Relaxed structures from a DFT study of Fe on Ge's site in GeSi (F-43m)

They can include metastable forms and reference structures, such as a clean host or a free molecule. Learned potentials proposed many of the starting structures, and made any amorphous part.

A periodic cell (FeGe26Si27, charge -4), relaxed in DD-RSH-CAM with forces of up to 0.16 eV/Å left:
54
Lattice="-8.3202 0 8.3202 0 8.3202 8.3202 -8.3202 8.3202 0" pbc="T T T"
Ge -2.766 5.49 2.749
Ge -5.494 8.28 2.829
Si -6.931 6.911 4.15
Si -9.699 9.701 4.14
Si -4.17 4.147 4.154
Ge -8.309 8.288 5.538
Ge -2.837 8.277 5.483
Ge -11.098 11.051 5.544
Ge -5.573 5.492 5.559
Ge -8.306 13.878 5.585
Si -6.952 4.108 6.938
Si -9.71 6.938 6.932
Si -4.165 6.911 6.915
Si -12.504 9.702 6.943
Si -6.931 9.723 6.916
Si -9.725 12.485 6.919
Fe -8.329 0.226 8.31
Ge -8.327 5.506 8.313
Ge -11.105 8.288 8.331
Ge -5.553 8.287 8.296
Ge -8.33 11.07 8.311
Ge -11.054 13.882 8.338
Ge -5.606 13.886 8.283
Ge -13.878 11.052 8.38
Si -9.553 15.363 9.534
Si -9.702 4.11 9.69
Si -12.493 6.911 9.71
Si -6.949 6.94 9.694
Si -9.727 9.724 9.708
Si -4.155 9.701 9.684
Si -12.476 12.51 9.683
Si -6.94 12.49 9.704
Si -15.202 9.604 9.771
Ge -8.359 13.887 11.038
Ge -11.045 16.596 11.031
Ge -8.347 8.289 11.088
Ge -16.583 11.057 11.091
Ge -11.111 11.089 11.093
Ge -5.562 11.058 11.078
Ge -13.87 13.855 11.089
Si -9.727 6.91 12.475
Si -12.484 9.717 12.476
Si -6.958 9.704 12.485
Si -15.275 12.513 12.486
Si -9.702 12.511 12.456
Si -12.49 15.288 12.472
Ge -13.868 11.089 13.85
Ge -8.394 11.063 13.853
Ge -11.109 13.855 13.853
Ge -13.932 16.598 13.914
Si -9.78 9.622 15.173
Si -12.505 12.51 15.261
Si -15.43 15.359 15.404
Ge -11.105 11.06 16.569

A periodic cell (FeGe26Si27, charge -4, net moment 4 μB), relaxed in DD-RSH-CAM:
54
Lattice="-8.3202 0 8.3202 0 8.3202 8.3202 -8.3202 8.3202 0" pbc="T T T"
Ge -2.783 5.544 2.764
Si -6.942 6.942 4.123
Si -9.708 9.716 4.144
Si -4.17 4.176 4.152
Ge -5.559 5.544 5.537
Ge -8.321 8.295 5.532
Ge -11.096 11.083 5.546
Si -6.935 4.154 6.919
Si -9.709 6.941 6.933
Si -4.144 6.94 6.919
Si -12.497 9.717 6.934
Si -6.938 9.718 6.918
Si -9.711 12.504 6.93
Ge -8.328 5.511 8.314
Ge -11.11 8.295 8.322
Ge -5.549 8.296 8.302
Ge -13.884 11.071 8.347
Ge -8.331 11.072 8.31
Ge -11.106 13.845 8.344
Fe -8.321 16.575 8.319
Si -9.723 4.154 9.706
Si -12.518 6.941 9.702
Si -6.948 6.942 9.693
Si -15.288 9.699 9.674
Si -9.722 9.718 9.705
Si -4.16 9.716 9.69
Si -12.5 12.477 9.679
Si -6.952 12.506 9.69
Si -9.724 15.246 9.699
Ge -5.558 5.526 11.083
Ge -13.889 8.346 11.073
Ge -8.338 8.295 11.093
Ge -16.616 11.071 11.077
Ge -11.114 11.081 11.099
Ge -5.566 11.087 11.076
Ge -8.368 13.85 11.085
Ge -11.1 16.612 11.084
Si -9.72 6.94 12.498
Si -12.488 9.689 12.474
Si -6.951 9.716 12.482
Si -15.284 12.478 12.46
Si -9.693 12.473 12.487
Si -12.488 15.266 12.474
Ge -13.864 11.081 13.846
Ge -11.089 8.343 13.872
Ge -8.364 11.067 13.874
Ge -16.616 13.847 13.857
Ge -11.099 13.845 13.863
Ge -13.878 16.613 13.862
Si -15.261 15.246 15.24
Si -9.684 9.682 15.276
Si -12.474 12.473 15.267
Ge -11.088 11.067 16.596
Ge -13.875 13.848 16.595

A periodic cell (FeGe26Si27, charge -3, net moment 1 μB), relaxed in DD-RSH-CAM:
54
Lattice="-8.3202 0 8.3202 0 8.3202 8.3202 -8.3202 8.3202 0" pbc="T T T"
Ge -8.303 5.528 2.784
Si -6.918 6.957 4.149
Si -9.692 9.719 4.136
Si -4.157 4.168 4.162
Ge -8.349 2.804 5.547
Ge -0.018 5.519 5.535
Ge -11.107 5.567 5.541
Ge -8.305 8.328 5.541
Ge -11.104 11.056 5.54
Ge -5.544 5.556 5.552
Si -6.923 4.172 6.936
Si -4.137 6.949 6.931
Si -9.714 6.959 6.934
Si -6.909 9.726 6.926
Si -9.724 12.462 6.925
Si -12.502 9.72 6.952
Fe -8.329 0.052 8.308
Ge -8.316 5.557 8.322
Ge -11.106 8.315 8.33
Ge -5.533 8.318 8.318
Ge -8.318 11.082 8.321
Ge -11.076 13.858 8.323
Ge -5.563 13.863 8.317
Ge -13.874 11.104 8.364
Si -9.605 15.187 9.644
Si -9.716 4.172 9.707
Si -12.501 6.95 9.71
Si -6.922 6.963 9.709
Si -15.277 9.721 9.714
Si -9.726 9.723 9.716
Si -4.136 9.722 9.691
Si -12.48 12.502 9.7
Si -6.92 12.466 9.715
Ge -11.033 16.627 11.033
Ge -11.098 5.553 11.092
Ge -8.327 8.326 11.104
Ge -13.878 8.367 11.09
Ge -16.607 11.123 11.096
Ge -11.1 11.105 11.105
Ge -5.537 11.063 11.104
Ge -13.85 13.887 11.101
Si -9.723 6.952 12.492
Si -12.478 9.699 12.48
Si -6.945 9.72 12.507
Si -15.248 12.509 12.471
Si -9.703 12.509 12.484
Si -12.48 15.32 12.482
Ge -11.083 8.36 13.87
Ge -13.856 11.107 13.859
Ge -13.923 16.625 13.934
Si -9.698 9.735 15.238
Si -12.481 12.507 15.263
Si -15.36 15.181 15.311
Ge -11.088 11.11 16.602

A periodic cell (FeGe26Si27, charge -3, net moment 3 μB), relaxed in DD-RSH-CAM:
54
Lattice="-8.3202 0 8.3202 0 8.3202 8.3202 -8.3202 8.3202 0" pbc="T T T"
Si -6.936 6.953 4.135
Si -9.702 9.723 4.15
Si -4.16 4.178 4.161
Ge -5.549 5.561 5.545
Ge -8.315 8.318 5.544
Ge -11.08 11.101 5.554
Si -6.928 4.165 6.93
Si -9.705 6.947 6.936
Si -4.134 6.948 6.932
Si -12.49 9.73 6.934
Si -6.919 9.724 6.926
Si -9.698 12.51 6.947
Ge -8.319 5.537 8.322
Ge -11.104 8.318 8.323
Ge -5.532 8.317 8.319
Ge -8.32 11.077 8.32
Fe -8.316 16.61 8.324
Ge -13.872 11.09 8.354
Ge -11.087 13.869 8.358
Si -9.712 4.165 9.711
Si -6.932 6.948 9.707
Si -12.508 6.95 9.707
Si -15.281 9.721 9.682
Si -9.719 9.724 9.717
Si -4.147 9.731 9.708
Si -12.484 12.491 9.683
Si -6.944 12.513 9.692
Si -9.71 15.273 9.712
Ge -11.094 5.561 11.093
Ge -8.324 8.317 11.1
Ge -13.886 8.365 11.074
Ge -16.611 11.09 11.089
Ge -11.107 11.104 11.113
Ge -5.561 11.104 11.085
Ge -13.861 13.859 11.095
Ge -8.354 13.869 11.086
Ge -11.092 16.619 11.094
Si -9.706 6.95 12.505
Si -12.479 9.691 12.482
Si -6.936 9.725 12.492
Si -15.278 12.494 12.472
Si -9.679 12.493 12.492
Si -12.479 15.282 12.482
Ge -11.074 8.362 13.886
Ge -13.85 11.104 13.851
Ge -8.351 11.088 13.876
Ge -16.61 13.864 13.872
Ge -11.096 13.859 13.868
Ge -13.867 16.62 13.869
Si -15.254 15.273 15.244
Si -9.676 9.71 15.282
Si -12.473 12.491 15.281
Ge -11.084 11.088 16.604
Ge -13.876 13.874 16.6

A periodic cell (FeGe26Si27, charge -2), relaxed in DD-RSH-CAM with forces of up to 0.11 eV/Å left:
54
Lattice="-8.3202 0 8.3202 0 8.3202 8.3202 -8.3202 8.3202 0" pbc="T T T"
Ge -2.761 5.516 2.765
Ge -5.502 8.308 2.817
Si -6.929 6.912 4.149
Si -9.703 9.707 4.149
Si -4.16 4.139 4.16
Ge -8.314 8.305 5.541
Ge -2.812 8.303 5.508
Ge -5.557 5.515 5.557
Ge -11.081 11.081 5.56
Si -6.934 4.103 6.936
Si -9.7 6.923 6.94
Si -4.153 6.911 6.933
Si -12.491 9.706 6.938
Si -6.935 9.707 6.938
Si -9.707 12.508 6.933
Fe -8.329 0.227 8.311
Ge -8.32 5.502 8.32
Ge -11.098 8.305 8.326
Ge -5.54 8.306 8.32
Ge -8.317 11.106 8.323
Ge -13.864 11.058 8.378
Ge -11.045 13.903 8.365
Si -9.565 15.385 9.564
Si -9.702 4.103 9.708
Si -12.488 6.911 9.712
Si -6.938 6.92 9.703
Si -9.702 9.707 9.705
Si -4.146 9.71 9.703
Si -12.47 12.499 9.692
Si -6.931 12.516 9.71
Si -15.212 9.612 9.755
Ge -8.368 13.908 11.046
Ge -11.047 16.612 11.047
Ge -8.32 8.306 11.101
Ge -16.582 11.06 11.101
Ge -11.092 11.096 11.096
Ge -5.561 11.082 11.08
Ge -13.853 13.868 11.107
Si -9.706 6.911 12.491
Si -12.476 9.706 12.484
Si -6.937 9.71 12.495
Si -15.267 12.501 12.491
Si -9.692 12.506 12.467
Si -12.478 15.298 12.482
Ge -13.864 11.097 13.869
Ge -8.379 11.071 13.858
Ge -16.594 13.902 13.916
Ge -11.103 13.869 13.857
Ge -13.912 16.612 13.914
Si -9.761 9.64 15.194
Si -12.492 12.505 15.27
Si -15.396 15.384 15.396
Ge -11.099 11.07 16.583
Ge -13.913 13.908 16.594

A periodic cell (FeGe26Si27, charge -1, net moment 3 μB), relaxed in DD-RSH-CAM:
54
Lattice="-8.3202 0 8.3202 0 8.3202 8.3202 -8.3202 8.3202 0" pbc="T T T"
Ge -2.742 0.014 2.741
Si -6.928 6.951 4.135
Si -9.686 9.723 4.143
Si -4.161 4.17 4.159
Ge -5.551 5.562 5.545
Ge -8.316 8.318 5.539
Ge -11.104 11.07 5.538
Ge -8.324 13.851 5.546
Ge -5.58 0.014 5.58
Si -6.93 4.16 6.927
Si -9.704 6.939 6.933
Si -4.141 6.949 6.922
Si -6.926 9.713 6.927
Si -9.719 12.463 6.923
Si -12.497 9.721 6.956
Ge -8.319 5.54 8.321
Ge -11.098 8.317 8.324
Ge -5.54 8.315 8.316
Ge -8.321 11.085 8.319
Ge -11.101 13.848 8.314
Ge -5.539 13.847 8.323
Fe -8.31 16.612 8.33
Ge -13.876 11.107 8.357
Si -9.711 4.16 9.712
Si -6.934 6.939 9.708
Si -12.501 6.951 9.715
Si -15.269 9.722 9.695
Si -9.712 9.712 9.714
Si -4.144 9.722 9.684
Si -12.483 12.486 9.699
Si -6.925 12.465 9.714
Si -9.711 15.18 9.703
Ge -11.093 5.562 11.091
Ge -8.324 8.316 11.103
Ge -13.883 8.372 11.078
Ge -16.603 11.108 11.088
Ge -11.1 11.1 11.106
Ge -5.539 11.072 11.099
Ge -13.862 13.871 11.103
Ge -8.319 13.851 11.094
Si -9.715 6.948 12.502
Si -12.478 9.687 12.482
Si -6.955 9.724 12.496
Si -15.266 12.488 12.483
Si -9.688 12.485 12.483
Si -12.478 15.278 12.484
Ge -11.076 8.371 13.883
Ge -13.855 11.1 13.858
Ge -8.359 11.1 13.88
Ge -11.094 13.867 13.862
Si -9.683 9.707 15.274
Si -12.472 12.483 15.267
Si -15.253 15.18 15.258
Ge -11.078 11.1 16.603

A periodic cell (FeGe26Si27, charge -2, net moment 4 μB), relaxed in HSE06 with forces of up to 0.11 eV/Å left:
54
Lattice="-8.3202 0 8.3202 0 8.3202 8.3202 -8.3202 8.3202 0" pbc="T T T"
Si -6.939 6.943 4.124
Si -9.705 9.723 4.144
Si -4.162 4.181 4.158
Ge -5.552 5.571 5.548
Ge -8.321 8.317 5.535
Ge -2.769 2.781 5.552
Si -6.925 4.151 6.924
Si -9.708 6.932 6.931
Si -4.128 6.942 6.936
Si -12.495 9.722 6.935
Si -6.931 9.711 6.932
Si -9.704 12.512 6.937
Ge -8.319 5.531 8.321
Ge -11.104 8.316 8.319
Ge -5.535 8.316 8.323
Ge -8.32 11.101 8.32
Fe -8.312 16.565 8.328
Ge -13.885 11.079 8.355
Ge -11.084 13.87 8.364
Si -15.318 9.679 9.643
Si -9.716 4.151 9.715
Si -12.515 6.943 9.702
Si -6.931 6.931 9.711
Si -9.708 9.711 9.71
Si -4.144 9.723 9.705
Si -12.487 12.472 9.686
Si -6.937 12.515 9.703
Si -9.697 15.288 9.693
Ge -11.092 5.57 11.089
Ge -8.317 8.317 11.107
Ge -13.898 8.373 11.062
Ge -16.605 11.079 11.075
Ge -11.101 11.091 11.106
Ge -5.554 11.101 11.086
Ge -13.86 13.852 11.102
Ge -8.367 13.872 11.081
Ge -11.087 16.621 11.089
Si -9.704 6.941 12.513
Si -12.478 9.675 12.482
Si -6.934 9.724 12.497
Si -15.276 12.473 12.474
Si -9.68 12.47 12.491
Si -12.478 15.277 12.482
Ge -11.061 8.37 13.899
Ge -13.855 11.091 13.858
Ge -8.357 11.073 13.891
Ge -11.097 13.85 13.862
Ge -16.597 13.872 13.879
Ge -13.872 16.621 13.873
Si -9.636 9.666 15.324
Si -12.468 12.469 15.278
Si -15.265 15.288 15.267
Ge -11.07 11.073 16.603
Ge -13.877 13.87 16.594

A periodic cell (FeGe26Si27, charge -2, net moment 2 μB), relaxed in DD-RSH-CAM:
54
Lattice="-8.3202 0 8.3202 0 8.3202 8.3202 -8.3202 8.3202 0" pbc="T T T"
Si -6.926 6.951 4.137
Si -9.687 9.72 4.141
Si -4.16 4.17 4.16
Ge -11.095 5.557 5.546
Ge -5.543 5.556 5.543
Ge -8.314 8.312 5.537
Ge -11.105 11.065 5.537
Ge -8.327 13.835 5.538
Si -6.932 4.169 6.93
Si -9.704 6.95 6.936
Si -4.134 6.949 6.923
Si -6.921 9.711 6.924
Si -9.713 12.458 6.926
Si -12.502 9.719 6.951
Ge -8.319 5.545 8.322
Fe -16.634 8.322 8.326
Ge -11.107 8.312 8.326
Ge -5.531 8.311 8.314
Ge -8.321 11.065 8.32
Ge -11.096 13.839 8.315
Ge -5.543 13.84 8.322
Ge -13.871 11.107 8.352
Si -9.71 4.169 9.709
Si -12.508 6.952 9.714
Si -6.933 6.951 9.707
Si -15.272 9.73 9.696
Si -9.718 9.711 9.718
Si -4.139 9.719 9.69
Si -12.488 12.496 9.702
Si -6.93 12.461 9.711
Si -9.674 15.171 9.682
Ge -11.045 16.634 11.049
Ge -11.1 5.556 11.094
Ge -5.541 5.56 11.098
Ge -8.327 8.311 11.106
Ge -13.882 8.373 11.081
Ge -16.609 11.109 11.093
Ge -11.102 11.103 11.106
Ge -5.538 11.068 11.101
Ge -8.316 13.836 11.103
Si -9.717 6.948 12.502
Si -12.478 9.701 12.482
Si -6.952 9.72 12.498
Si -15.258 12.495 12.472
Si -9.697 12.493 12.494
Si -12.478 15.287 12.482
Ge -11.078 8.371 13.88
Ge -13.854 11.103 13.858
Ge -8.352 11.102 13.874
Ge -13.915 16.634 13.912
Si -9.684 9.719 15.269
Si -12.467 12.494 15.263
Si -15.288 15.171 15.278
Ge -11.085 11.1 16.608

A periodic cell (FeGe26Si27, charge -2, net moment 4 μB), relaxed in DD-RSH-CAM:
54
Lattice="-8.3202 0 8.3202 0 8.3202 8.3202 -8.3202 8.3202 0" pbc="T T T"
Si -6.937 6.943 4.131
Si -9.708 9.72 4.149
Si -4.161 4.176 4.159
Ge -5.552 5.564 5.548
Ge -8.32 8.319 5.538
Ge -11.087 11.102 5.553
Si -6.927 4.155 6.928
Si -9.708 6.936 6.932
Si -4.133 6.939 6.934
Si -12.492 9.721 6.932
Si -6.925 9.71 6.928
Si -9.701 12.504 6.941
Ge -8.319 5.538 8.321
Ge -11.103 8.319 8.319
Ge -5.535 8.318 8.321
Ge -8.321 11.087 8.32
Fe -8.312 16.574 8.328
Ge -13.875 11.087 8.353
Ge -11.09 13.864 8.358
Si -9.714 4.155 9.712
Si -12.509 6.942 9.703
Si -6.931 6.937 9.71
Si -15.288 9.709 9.673
Si -9.713 9.71 9.715
Si -4.148 9.721 9.71
Si -12.484 12.474 9.687
Si -6.941 12.507 9.698
Si -9.729 15.269 9.723
Ge -11.092 5.564 11.088
Ge -8.32 8.318 11.105
Ge -13.89 8.366 11.07
Ge -16.61 11.088 11.085
Ge -11.102 11.093 11.108
Ge -5.556 11.103 11.085
Ge -13.865 13.851 11.096
Ge -8.359 13.869 11.085
Ge -11.102 16.619 11.105
Si -9.707 6.94 12.508
Si -12.478 9.677 12.482
Si -6.931 9.72 12.493
Si -15.275 12.476 12.477
Si -9.68 12.474 12.487
Si -12.479 15.263 12.482
Ge -11.069 8.364 13.892
Ge -13.854 11.093 13.856
Ge -8.351 11.082 13.881
Ge -11.093 13.849 13.867
Ge -16.604 13.867 13.874
Ge -13.856 16.619 13.858
Si -15.235 15.269 15.235
Si -9.665 9.694 15.294
Si -12.472 12.472 15.278
Ge -11.08 11.081 16.607
Ge -13.872 13.866 16.599

A periodic cell (FeGe26Si27, charge -1, atomic moments summing to 1 μB), relaxed in r2SCAN with forces of up to 0.15 eV/Å left:
54
Lattice="-8.3202 0 8.3202 0 8.3202 8.3202 -8.3202 8.3202 0" pbc="T T T"
Ge -2.739 0.021 2.743
Ge -8.322 5.589 2.74
Ge -5.538 2.784 2.763
Si -4.152 4.176 4.152
Si -6.92 6.941 4.157
Si -9.698 9.726 4.155
Ge -2.765 2.789 5.541
Ge -8.315 8.326 5.542
Ge -5.564 0.021 5.562
Ge -5.548 5.542 5.555
Si -6.934 4.129 6.929
Si -9.695 6.933 6.929
Si -4.147 6.942 6.924
Si -12.472 9.723 6.926
Si -6.925 9.72 6.929
Si -9.7 12.504 6.921
Fe -8.321 0.082 8.308
Ge -8.31 5.531 8.313
Ge -13.891 5.592 8.3
Ge -11.085 8.325 8.309
Ge -5.537 8.323 8.315
Ge -13.882 11.052 8.336
Ge -8.31 11.115 8.313
Ge -11.044 13.914 8.325
Si -9.575 15.372 9.606
Si -9.693 4.128 9.69
Si -12.47 6.939 9.702
Si -6.926 6.934 9.697
Si -15.282 9.544 9.674
Si -9.695 9.719 9.697
Si -4.146 9.724 9.693
Si -12.471 12.49 9.684
Si -6.919 12.505 9.705
Ge -11.071 5.54 11.073
Ge -13.835 8.333 11.109
Ge -8.308 8.323 11.086
Ge -16.607 11.057 11.068
Ge -11.082 11.109 11.083
Ge -13.854 13.865 11.087
Si -9.701 6.94 12.473
Si -12.473 9.723 12.471
Si -6.93 9.727 12.474
Si -15.256 12.491 12.474
Si -9.684 12.499 12.466
Si -12.471 15.263 12.473
Ge -11.107 8.338 13.834
Ge -13.858 11.11 13.862
Ge -8.349 11.069 13.868
Ge -16.618 13.912 13.892
Ge -11.088 13.865 13.857
Si -9.668 9.576 15.26
Si -12.475 12.495 15.262
Si -15.347 15.374 15.359
Ge -11.068 11.062 16.596
